Calculated properties

* Li3Mg4Al3O10 in C2/m: HSE06 calculated min. direct gap 7.55 eV
* SrMn2As2 in P-3m1: r²SCAN enthalpy of formation -0.93 eV/atom
* Ca2SiB2O7 in P-421m: G0W0 from r2SCAN calculated Eg,dir − Eg (G0W0, no excitonic effects) 0.16 eV
* Ta6CoGe2 in I4/mcm: PBE crystallographic density Dx 14.38 g/cm³, cohesive energy Ec 7.16 eV/atom, DOS at the Fermi level 0.48 per eV per atom
* Hf3TaB4 in Pmm2: r²SCAN V/N 12.4 A^3/atom
* antifluorite disodium telluride: PBE V/N 32.9 A^3/atom [measured: volume 32.42 Å³/atom (diffraction)]
* Li7MgSi2 in P21/m: PBE V/N 15.8 A^3/atom
* VO(OH) in Pmn21: r2SCAN+rVV10 site magnetic moment (max.) 1.54 Bohr magnetons, net magnetization 0.72 T, absolute value of the spin polarization at EF 100 %, energy gain of the FM state over the most stable alternative spin configuration 20 meV per magnetic atom
* LiCoNbO4 in Cmc21: r2SCAN+U enthalpy of formation -2.39 eV/atom
* LiGaGeS4 in I-4: HSEsol calculated electronic band gap 3.91 eV
* ThTa2N4 in Pmm2: r²SCAN net spin moment 0.00 μB/atom
* TlScS2 in P63/mmc: r2SCAN+rVV10 crystallographic density Dx 5.71 g/cm³, energy relative to competing phases -30 meV atom⁻¹, cohesive energy Ec 4.79 eV/atom
* Na5BiS4 in Immm: r2SCAN+rVV10 net spin moment 0.00 μB/atom
* ilmenite-type silver metaantimonate: optB86b-vdW calculated electronic band gap 0.00 eV [measured: band gap 2.5 eV (ilmenite, ceramic, 300 K, spectroscopic ellipsometry)]
* Ba5Mo2Tc2O15 in P-3m1, transition: Néel: r2SCAN+U fit to orders, Monte Carlo Néel point from a spin-model fit to magnetic orders 233 K
* chromium(I) hydride in P63/mmc: r²SCAN crystallographic density Dx 5.66 g/cm³, cohesive energy Ec 2.87 eV/atom, DOS at the Fermi level 0.33 per eV per atom